Simulation summary

Crystal, Space group, Case, Theory, Remark, Result, experimental value
(10-10) YbFe2 surface, "P63/mmc, no. 194", 8.6 Å thick film, optPBE-vdW, -, workfunction 3.12 eV, -
Rh6CoPt2, -, "(100) film, about 11 Å thick (on the ordered crystal's own axes), with Ir for the outermost Rh", HSE06, "doubtful: the cells may be in different spin or electronic states, so their differences needn't come from the stated change", density of states N(E) averaged over approximately EF ± 0.2 eV 0.674 states/eV per atom; degree of spin polarisation around EF -14.70 %, -
potassium tantalate (KTaO3), "C2/m, no. 12", "Ti_Ta (5-fold site), Ti doping level: 25%", HSE06, -, computed largest Eg near the Fermi energy 3.684 eV; computed highest occupied to lowest unoccupied eigenvalue gap 1.288 eV; net spin magnetic moment per cell 1 μ_B; highest spin moment of any atom 0.374 μ_B, "undoped KTaO3 (perovskite, cubic, Pm-3m): band gap = 3.65 eV (77 K, second of two analyses, Faraday effect)"
zinc molybdate (ZnMoO4), "P2/c, no. 13", "Si_Zn, substitution level 1/4", r2SCAN+D3(BJ), doubtful: this method may have relaxed the cell to another structure than the given one, computed largest Eg near the Fermi energy 1.961 eV; computed highest occupied to lowest unoccupied eigenvalue gap 0.269 eV, "undoped ZnMoO4 (P2/c): band gap = 3.17 eV (powder, diffuse reflectance)"
(100) AgIn2SbTe2 surface, "Cmc21, no. 36", 13.7 Å thick film, r2SCAN+D4, -, conduction band minimum below the vacuum level 4.00 eV, -
K2TaNbO6, Imm2, "Na substituting for K, 1 in 8", HSE06, -, computed largest Eg near the Fermi energy 3.562 eV; computed highest occupied to lowest unoccupied eigenvalue gap 3.562 eV, undoped KTa0.5Nb0.5O3 (alloy): band gap = 3.6 eV
GaAl2BN4, "I-4, no. 82", "Sn_Ga, substitution level 1/5", LDA, doubtful, net spin magnetic moment per cell 0.000 μ_B; highest spin moment of any atom 0.000 μ_B, -
Zr6NbC7, "R-3m, no. 166", "V_Zr^0 (site 1 of 3), simulation box of 42 atoms", HSE12, doubtful: the cell's symmetry or starting geometry may have kept it from a lower structure, density of states N(E) averaged over approximately EF ± 0.4 eV 0.198 states/eV per atom, -